Computed values

Crystal; Space group; System; experiment; Functional; Remark; Result
CdSiPSb; I2_12_12_1, #24; -; -; DFT-PBEsol; -; mean electron mass 0.08 electron masses
Al3Pb; Pm-3m, #221; -; -; EAM (force field); -; bulk modulus 56 GPa
CsSnH2Br; Cm, #8; -; -; HISS; without LO-TO splitting; top optical phonon 1651 cm⁻¹
Cs2SnBrCl3I2; Fmm2, #42; -; -; DFT-r2SCAN; -; volume 37.8 Å³ per atom
tetrataenite (NiFe); -; -; "a = 2.533, c = 3.582 Å (tetrataenite, tetraauricupride type, primitive tetragonal cell, Z=1); NiFe (tetrataenite, P4/mmm): density = 8.28 g/cm³"; DFT-r2SCAN; -; "lattice constant a 2.521 Å; lattice constant c 3.531 Å; density 8.477 g/cm³; mean distance to the nearest neighbour 2.509 Å; shortest distance from Fe to its first shell of neighbours 2.509 Å; longest distance from Fe to its first shell of neighbours 2.521 Å"
WCu4Al3; P4/mmm, #123; -; -; PET-OMat-S (machine-learned potential); -; volume 13.3 Å³ per atom
AsNO; I2_12_12_1, #24; -; -; PBEsol on HSE06 bands + SOC; -; electron mobility at 300 K (mean over directions) 109.0 cm²/(V s)
NbSi3CGe3; R3m, #160; -; -; PET-OMat-S (machine-learned potential); -; volume 19.5 Å³ per atom
NbPt3; Pm-3m, #221; -; -; WC; -; lowest optical phonon at the zone centre (negative if imaginary) 104.8 cm⁻¹
Pt2CuGa2; P-3m1, #164; -; -; HISS; without LO-TO splitting; top optical phonon 222 cm⁻¹
Sr2MnCdO2Se2; Cm; -; -; DFT-r2SCAN; -; theoretical band gap 1.74 eV
Yb2AgPtSb2; P-4m2, #115; -; -; DFT-HSE06; doubtful; density of states within about 0.4 eV of the Fermi level 0.669 states/eV per atom
GaIn4N5; I-4m2; -; -; DFT-r2SCAN; -; energy of formation -0.16 eV per atom
PdPtZn10; C2/m; -; -; rev-vdW-DF2; -; density of states within about 0.4 eV of the Fermi level 0.246 states/eV per atom
palmierite-type Ba3Nb2O8; R-3m, #166; (10-10)-plane biaxial strain: -1%; unstrained Ba3Nb2O8 (R-3m): volume = 17.29 Å³/atom (diffraction); DFT (LDA); -; volume 16.2 Å³ per atom
AgAu2TeSe3I; Cm, #8; -; -; AK13; doubtful; hole mass (harmonic mean over directions) 1.109 m_e
Y2H2SeS3; Pm; +0.75% uniaxial strain along [010]; -; vdW-DF3-opt1; -; theoretical smallest direct gap 2.158 eV
YWO4; C2/c, #15; -; -; DFT-HSE06; doubtful: a missing or small moment may come from starting with too little spin, or none; density of states within about 0.4 eV of the Fermi level 0.184 states/eV per atom
NiAuCu2; R3m, #160; -; -; r2SCAN+rVV10; -; net moment 0.09 μB per atom
Al2SSe2; Cc, #9; under biaxial strain of +2% in the (010) plane, other dimensions fixed; -; DFT-r2SCAN; without LO-TO splitting; top optical phonon 486 cm⁻¹
BaCd2PtSi; I4mm; -; -; optB86b-vdW; -; volume 23.6 Å³ per atom
Hf2TaNbC4; Pmm2, #25; -; -; MACE-MPA-0 (machine-learned potential); -; volume 11.9 Å³ per atom
CaZnOS; P6_3mc, #186; -; optical gap = 4.5 eV (the peak of the host exciton's band, not its onset, at 10 K, by luminescence excitation spectroscopy, on a powder); DFT-PBEsol; -; theoretical band gap 2.75 eV
K3LuTa2O8; P-3m1, #164; -; -; DFT-PBEsol; -; "elastic constant C33 95.52 GPa; elastic constant C44 11.67 GPa; Poisson's ratio (Hill average) 0.270; longitudinal speed of sound in a polycrystal 3.724 km/s; transverse speed of sound in a polycrystal 2.092 km/s; elastic Debye temperature 269.2 K"